First-principles data

| Formula | Space group | System | observed | Functional | Remark | Result |
|---|---|---|---|---|---|---|
| strontium lanthanum telluride (SrLa3Te4) | Cmmm | - | - | r²SCAN+rVV10 | - | density 6.14 g/cm³; energy above competing phases 26 meV/atom; cohesive energy 4.95 eV/atom; states at Fermi level 0.56 per eV per atom |
| pyrochlore Y2Hf2O7 | Fd-3m | (111) surface | - | DFT-r2SCAN | may be polar | surface energy 1.60 J/m2 |
| tetragonal lanthanum orthovanadate | I41/amd | neutral point defect Va_O, O-rich limit | - | DFT-HSE06 | - | formation energy 5.14 eV |
| layered lithium cobaltate | - | - | formation enthalpy = -678.1 kJ/mol (powder, 298 K, high-temperature oxide melt drop solution calorimetry) | DFT-r2SCAN | - | formation energy -1.75 eV/atom |
| cobalt palladium silicide (CoPdSi) | P4/nmm | - | - | DFT-r2SCAN | - | volume 12.5 Å³/atom |
| rubidium sodium oxide (RbNaO) | P4/nmm | - | - | DFT-r2SCAN | - | magnetic moment 0.00 μB/atom |
| La4Ti9Si4O30 | C2/m | - | - | DFT-r2SCAN | - | calculated band gap 0.00 eV |
| tungstic oxide | R3c | - | - | DFT-r2SCAN | - | shear modulus 28 GPa; Young's modulus 69 GPa |
| Sr2CaTeO6 | P21/c | - | volume = 13.91 Å³/atom (diffraction) | DFT-HSE06 | - | volume 13.9 Å³/atom |
| C49-titanium disilicide | - | single molybdenum impurity atom | - | DFT-r2SCAN | - | heat of solution of Mo -0.31 eV; heat of solution of Mo at saturation 1.11 eV; change of volume by one atom of Mo -1.3 Å³ |
| RbYSe2 | P63/mmc | - | - | DFT-HSE06 | - | calculated least direct gap 3.62 eV; calculated band gap with spin-orbit coupling 2.71 eV |
| ZrGeTe3 | R-3 | elements: metals | - | DFT-r2SCAN | - | energy of the cheapest swap of two unlike atoms 0.13 eV |
| strontium hafnium vanadium nitride (Sr8Hf7VN16) | C2/m | (11-1)-oriented surface | - | DFT-r2SCAN | may be polar | surface energy 1.02 J/m2 |
| Ru-Rh compound Ru3Rh | P63/mmc | (20-21)-oriented surface | - | DFT-r2SCAN | - | work function 4.96 eV |
| strontium gallium phosphide (Sr3Ga2P4) | C2/c | (101)-oriented surface | - | DFT-r2SCAN | - | surface energy 0.51 J/m2 |
| tetraindium tritelluride | Pnnm | - | band gap = 0.48 eV (In4Se3 type, orthorhombic, direct) | r²SCAN+rVV10 | - | calculated least direct gap 0.33 eV |